LaCa<sub>3</sub>Se<sub>4</sub> in Cmmm
functional: DFT-r2SCAN
longest distance from La to its first shell of neighbours: 3.032 Å

Zn<sub>2</sub>Mg<sub>2</sub>Se<sub>3</sub>Te in P3m1, with the lattice vectors of Cd<sub>2</sub>Zn<sub>2</sub>Se<sub>3</sub>Te
functional: DFT-PBEsol
mean distance to the nearest neighbour: 2.549 Å
mean distance from the Mg site to its 4 nearest neighbours: 2.635 Å

GeH<sub>3</sub>Cl (chlorogermane) in Cmc2<sub>1</sub>, under 3 GPa pressure
functional: HSE06+D3
volume: 13.4 Å³/atom

HoFe3B2 in P6/mmm
functional: DFT-PBEsol
volume: 10.6 Å³/atom

TaNbCo2Ag4 in P-4m2
functional: DFT-PBEsol
formation energy: 0.32 eV/atom

Li<sub>2</sub>NaCs<sub>2</sub>Br<sub>5</sub> in P1, Cm-ordered
functional: TASK
computed band gap: 7.47 eV

Pt<sub>2</sub>Nb<sub>3</sub> in I4/mmm
functional: DFT-PBEsol
elastic constant C33: 346.0 GPa
elastic constant C44: 76.17 GPa
Poisson's ratio (Hill average): 0.358
longitudinal speed of sound in a polycrystal: 4.853 km/s
transverse speed of sound in a polycrystal: 2.284 km/s
elastic Debye temperature: 299.6 K

VPt3 in Pmmn
functional: PET-OMat-S (machine-learned potential)
formation energy: -0.47 eV/atom
observed: VPt3 (I4/mmm): formation enthalpy = -110 kJ/mol (direct synthesis calorimetry at 1473 K)

BeO in P42/mnm, +3% biaxial strain in the (100) plane, other dimensions held
functional: DFT-r2SCAN
hole mass (harmonic mean over directions): 1.273 m_e
median energy of the optical transitions: 14.57 eV
energy relative to the unstrained cell: 19.11 meV/atom
mean in-plane stress, positive in tension: 14.02 GPa

TiHfS<sub>4</sub> in I-4
functional: B3PW91
computed band gap: 2.86 eV

GeSi<sub>3</sub>C<sub>3</sub> in R3m, under 10 GPa pressure
functional: DFT-r2SCAN
computed band gap: 0.00 eV

Al<sub>2</sub>Zn<sub>3</sub>Se<sub>6</sub> in R3
functional: DFT-r2SCAN
formation energy: -0.92 eV/atom

SnCd<sub>2</sub>PbSe<sub>4</sub> in Fmmm
functional: PET-OMAD-S (machine-learned potential)
transverse speed of sound in a polycrystal: 1.769 km/s
elastic Debye temperature: 202.6 K

Mn<sub>4</sub>Pd<sub>3</sub>Co<sub>2</sub> in C2/m
functional: DFT-PBEsol
mean distance from the Mn site to its 12 nearest neighbours: 2.638 Å

Sr4SO3 in P-43m
functional: DFT-r2SCAN
mean electron effective mass: 0.43 m_e

GaSc<sub>2</sub>YN<sub>4</sub> in Cm
functional: DD-r²SCANH
computed smallest direct gap: 2.449 eV

Cd2HgZnSeTe3 in Pmm2
functional: DFT-PBEsol
density: 6.340 g/cm³
mean distance to the nearest neighbour: 2.641 Å
lattice constant a: 4.449 Å
lattice constant b: 8.895 Å
lattice constant c: 6.304 Å
mean distance from the Cd site to its 4 nearest neighbours: 2.761 Å

NiPd<sub>2</sub>Ta in I4/mmm
functional: DFT-PBEsol
remark: without LO-TO splitting
highest zone-center phonon frequency: 243 cm-1

Sn<sub>3</sub>SiC in Ima2, under 4 GPa pressure
functional: DFT-r2SCAN
volume: 19.7 Å³/atom

β-cobalt pyrophosphate
functional: DFT-r2SCAN
largest spin moment on one atom: 2.743 μB

Ru<sub>5</sub>W<sub>2</sub> in R-3m, (0001) in-plane biaxial strain of +2.4%, no out-of-plane cell relaxation
functional: DFT-r2SCAN
mean distance to the nearest neighbour: 2.713 Å
shortest distance from W to its first shell of neighbours: 2.717 Å
longest distance from W to its first shell of neighbours: 2.791 Å

PtCs<sub>2</sub>TeO<sub>6</sub> in P-3m1
functional: revTPSS
mean electron effective mass: 4.46 m_e

Zn<sub>3</sub>Hg<sub>2</sub>S<sub>5</sub> in R3m, under uniaxial strain of -1% in the [1-100] direction
functional: DFT-HSE06
mean transverse strain: 0.319 %

Sn<sub>2</sub>CdPb<sub>5</sub>S<sub>8</sub> in Cm, with the lattice vectors of Pb<sub>5</sub>CdSn<sub>2</sub>Se<sub>8</sub>
functional: DFT-HSE06
computed band gap: 1.66 eV

Al<sub>3</sub>Pd<sub>4</sub>La<sub>2</sub>Si in P-4m2
functional: SevenNet-0 (machine-learned potential)
formation energy: -0.88 eV/atom

AlAgMg<sub>2</sub>Se<sub>4</sub> in I-42m
functional: PBE0
volume: 25.5 Å³/atom

Fe<sub>2</sub>TiSi<sub>3</sub> in Cmmm
functional: RPA@PBEsol
remark: doubtful: it includes the strain energy of another functional's geometry
formation energy: -0.18 eV/atom

KGeP in P6<sub>3</sub>mc
functional: PET-MAD-S 1.6 (machine-learned potential)
elastic constant C44: 26.93 GPa
Poisson's ratio (Hill average): 0.213
longitudinal speed of sound in a polycrystal: 4.890 km/s
transverse speed of sound in a polycrystal: 2.954 km/s
elastic Debye temperature: 331.8 K

BaNaP in F-43m
functional: DFT-HSE06
density: 3.253 g/cm³
mean distance to the nearest neighbour: 3.165 Å
lattice constant a: 7.310 Å
mean distance from the Na site to its 4 nearest neighbours: 3.165 Å

Mn<sub>3</sub>MgSSe<sub>3</sub> in P3m1
functional: PET-OMat-S (machine-learned potential)
volume: 25.4 Å³/atom

In<sub>2</sub>S<sub>3</sub> (indium sulfide) in Cm
functional: SevenNet-0 (machine-learned potential)
volume: 31.4 Å³/atom
observed: In2S3 (R-3c): volume = 21.83 Å³/atom (diffraction)

Mg<sub>6</sub>GeO<sub>8</sub> in Fm-3m, +1.6% (001) biaxial strain
functional: DFT-r2SCAN
volume: 10.0 Å³/atom